Calculated properties

La6N2O2Se3S (Cm) by r2SCAN -> volume 24.1 A^3/atom
B3N2P (Imm2) by BLYP -> theoretical band-gap energy 1.32 eV
beta-ZrSi (Cmcm), biaxial ε_∥ = +3%, (010) plane by r2SCAN (remark: without LO-TO splitting) -> highest-frequency Γ mode without LO–TO splitting 351 cm^-1
BiNaF6 (R-3) by PBEsol -> volume 16.5 A^3/atom [observed: volume 16.36 Å³/atom (diffraction)]
GaIn3Se2S2 (R3m), under uniaxial strain of +3% in the [11-20] direction by r2SCAN+D3(BJ) -> average transverse strain -0.846 %
ZnPtSi4N4 (P4_2/mcm) by PET-MAD-S 1.6 (machine-learned potential) -> volume 28.7 A^3/atom
Cu3CaSi (I4mm) by HISS -> near-Fermi-level density of states (DOS, window half-width ≈ 0.2 eV) 0.260 states/eV per atom
In (R-3m) by r2SCAN (remark: without LO-TO splitting) -> highest-frequency Γ mode without LO–TO splitting 186 cm^-1
CuTaGe (P4/nmm) by r2SCAN -> ΔE_f -0.22 eV atom⁻¹
AlInTi2C (P4/mmm) by PBEsol -> in-plane ρλ product 12.89 10⁻¹⁶ Ω m², ρλ along the c-axis 11.82 10⁻¹⁶ Ω m², Poisson's ratio (Voigt–Reuss–Hill average) 0.270, polycrystalline longitudinal sound velocity 6.647 km s⁻¹, transverse sound velocity v_t of the polycrystalline aggregate 3.731 km s⁻¹, Θ_D (elastic) 506.9 K
In4CuPt (I422) by r2SCAN -> mass density 10.00 g/cc, mean distance to the closest neighbouring atom 2.791 Å, lattice parameter along the a axis 6.668 Å, cell parameter along the c axis 5.362 Å, avg. NN distance at the Pt site (10 neighbors) 2.813 Å
GaAg3 (Pm-3m) by PBEsol -> lowest optical phonon frequency at Γ (imaginary shown as negative) 91.81 cm^-1